According to DFT-LDA, NbBa2ScO6 (space group P4/mmm) (+1.6% biaxial strain in the (001) plane) has a volume of 13.9 Å³ per atom. At the PET-OMAD-S+D3(BJ) (machine-learned potential) level, CdPTe3 (space group C2/m) shows a volume of 27.4 Å³ per atom. At the DFT (PBEsol) level, LaLuZr2O7 (space group Imma) shows a volume of 13.3 Å³ per atom. According to SevenNet-0 (machine-learned potential), SnSi2O6 (space group C2/c) (-0.5% biaxial strain in the (100) plane) has a volume of 12.5 Å³ per atom. According to PBE+D3(BJ), InLiPCl (space group R3m) (at 8 GPa) has a volume of 17.9 Å³ per atom. At the DFT (PBE) level, SnHg3Pt2 (space group R3m) shows a volume of 23.0 Å³ per atom. According to GFN1-xTB (tight binding), wurtzite InAs (space group P63mc) (at 3 GPa) has a volume of 26.7 Å³ per atom. Experiment gives InAs (F-43m) at ambient pressure a volume of 27.79 Å³/atom (diffraction). According to PET-MAD-S 1.6 (machine-learned potential), SnHfZnMgO6 (space group R3) (-1.2% uniaxial strain along [0001]) has a volume of 11.3 Å³ per atom. At the r2SCAN meta-GGA level, RuCrCN (space group P63mc) shows a volume of 9.2 Å³ per atom. At the DFT-LDA level, hexagonal TiB2 shows a volume of 8.2 Å³ per atom. In the lab, TiB2 (P6/mmm) shows a volume of 8.55 Å³/atom (diffraction). At the DFT (PBEsol) level, rutile ZnF2 (space group P42/mnm) shows a volume of 11.6 Å³ per atom. In the lab, it shows a volume of 11.56 Å³/atom (293 K, diffraction). At the DFT-LDA level, KHF2 (space group I4/mcm) (+0.75% uniaxial strain along [100]) shows a volume of 12.2 Å³ per atom. As measured, unstrained KHF2 (I4/mcm) has a volume of 13.68 Å³/atom (diffraction). According to DFT (PBE), Pb3SSe2 (space group Immm) (+1.2% biaxial strain in the (001) plane) has a volume of 29.5 Å³ per atom. According to DFT (PBE), 14H-SiC (-1.5% biaxial strain in the (10-10) plane) has a volume of 10.2 Å³ per atom. Measurements on unstrained SiC (P3m1) find a volume of 10.35 Å³/atom (diffraction). According to PBE+D3(BJ), wurtzite InP (space group P63mc) has a volume of 25.6 Å³ per atom. Measurements on InP (F-43m) find a volume of 25.27 Å³/atom (diffraction). According to DFT (PBEsol), Ga2In2P3Sb (space group Amm2) has a volume of 24.7 Å³ per atom. At the PBE+D3(BJ) level, GaB5N3Sb3 (space group C2) shows a volume of 18.2 Å³ per atom. According to Stillinger-Weber (force field), ZnHgSSe (space group R3m) (+3% biaxial strain in the (0001) plane) has a volume of 24.6 Å³ per atom. According to SevenNet-0 (machine-learned potential), LiHNb2O6 (space group R3) has a volume of 10.1 Å³ per atom. At the DFT (PBE) level, NbYO4 (space group P21) shows a volume of 12.3 Å³ per atom. Experimentally, NbYO4 (C2/c) has a volume of 12.36 Å³/atom (diffraction). According to DFT (PBEsol), HgCdK2Cl6 (space group P4/mmm) (at 4.5 GPa) has a volume of 25.4 Å³ per atom. According to DFT (PBE), ZrHfO4 (space group P21) has a volume of 11.8 Å³ per atom. At the DFT (PBE) level, ZnTe (space group F-43m) (-1% biaxial strain in the (111) plane) shows a volume of 29.1 Å³ per atom. Experimentally, unstrained ZnTe (F-43m) has a volume of 28.08 Å³/atom (diffraction). According to MACE-MPA-0+D3(BJ) (machine-learned potential), ZnHgBeTe3 (space group Cm) has a volume of 28.1 Å³ per atom. According to PET-OMat-S (machine-learned potential), SiGeO4 (space group P21/c) (+2.25% biaxial strain in the (001) plane) has a volume of 9.2 Å³ per atom. At the DFT (PBEsol) level, NbTaY2O8 (space group C2) (+2.4% uniaxial strain along [100]) shows a volume of 12.2 Å³ per atom. At the DFT (PBEsol) level, PbNbSr2O6 (space group P4/mmm) shows a volume of 14.6 Å³ per atom. According to SevenNet-l3i5+D3(BJ) (machine-learned potential), InAl3N4 (space group Amm2) (Imm2 order) has a volume of 11.6 Å³ per atom. According to PET-OMat-S (machine-learned potential), Ni5Fe (space group P-3m1) (-1.2% uniaxial strain along [0001]) has a volume of 10.8 Å³ per atom. At the MACE-MPA-0 (machine-learned potential) level, Ga2B3N4As (space group Imm2) (remark: doubtful: it relaxed to a cell whose proportions differ from the given one's by over 8%) shows a volume of 9.5 Å³ per atom. At the revTPSS level, PbLi (space group P-6m2) shows a volume of 23.3 Å³ per atom. When PbLi (R-3m) is measured, the volume is 22.21 Å³/atom (diffraction). At the GFN1-xTB (tight binding) level, Al2GaBP4 (space group Pm) shows a volume of 19.2 Å³ per atom.